Compound  Symmetry  Case  observed  Theory  V/N [Å³/atom]
FeBrCl  P4/nmm  -  -  DFT (PBE)  22
L21 VMn$_2$Al  -  -  -  DFT-LDA  11
AgCu$_2$Sn  Amm2  +1% (100) biaxial strain  -  DFT (PBEsol)  16
silicon-II  -  -  Si (Fd-3m): volume = 20.02 Å³/atom (300 K, diffraction)  revPBE+D3(BJ)  14
Hf$_3$S$_4$Se$_2$  Cm  +0.5% (010) biaxial strain  -  SevenNet-0+D3(BJ) (machine-learned potential)  22
θ-Al2O3  C2/m  -3% biaxial strain in the (001) plane  unstrained Al2O3 (C2/m): volume = 9.37 Å³/atom (diffraction)  DFT (r2SCAN)  9
TaNb$_7$C$_4$N$_4$  C2  -  -  DFT (r2SCAN)  11
Ni$_{20}$B$_6$Sn$_3$  Fm$\bar{3}$m  -1.5% [111] uniaxial strain  unstrained Ni20B6Sn3 (Fm-3m): volume = 10.26 Å³/atom (diffraction)  DFT (r2SCAN)  10
PbFCl-type CaFCl  -  +3.6% (100) biaxial strain  unstrained CaFCl (P4/nmm): volume = 17.23 Å³/atom (diffraction)  AM05  18
Hf$_3$GeO$_8$  Pmm2  -  -  DFT (PBEsol)  11
WMoSe$_2$Te$_2$  P$\bar{6}$m2  -1.2% (0001) biaxial strain  -  DFT-LDA  21
InGaS$_2$  R3m  -2% (0001) biaxial strain  -  PBE+D3(BJ)  23
LiMnAs  P4/nmm  -1% uniaxial strain along [110]  -  DFT (PBEsol)  14
TaNb2N3  Cm  -  -  DFT (PBEsol)  11
In$_4$P$_2$AsSb  Pmm2  -  -  DFT (PBE)  30
TlAu7O4  C2/m  -  -  SevenNet-l3i5 (machine-learned potential)  19